Computed values

spinel ZnGa2O4 (Fd-3m), on the r2SCAN structure / DD-r2SCANH with spin-orbit coupling / calculated direct band gap 5.83 eV
K2Mo3O10 (C2/c) / r2SCAN+D3 / total (electronic + ionic) dielectric constant 8.2 [experiment: static permittivity 5.6 (ceramic, microwave frequency, sintered at 520 °C)]
rhombohedral KAl3S2O14H6 (R-3m, #166) / RPBE / aggregate shear modulus 31.2 GPa / polycrystalline Young's modulus E 72.3 GPa / isotropic Poisson's ratio 0.161 / elastic stiffness constant C11 138 GPa / elastic stiffness constant C12 33.6 GPa / elastic stiffness constant C13 9.0 GPa
FeGdO3 perovskite / PBE+U / calculated direct band gap 2.10 eV [experiment: band gap 2.21 eV (powder, UV-vis absorption)]
ErSi2 (P6/mmm) / optB86b-vdW / E_form -0.51 eV per atom
BiMn2O5 (Pbam) / vdW-DF3-opt2 / E_form -1.78 eV per atom
chalcopyrite CuAlS2 (I-42d) / DFT (LDA) / volume 17.6 Å³ per atom [experiment: volume 18.57 Å³/atom (diffraction)]
cubic Ba4NaSb3O12 (Im-3m, #229) / HSEsol / volume 13.8 Å³ per atom [experiment: volume 14.18 Å³/atom (298 K, diffraction)]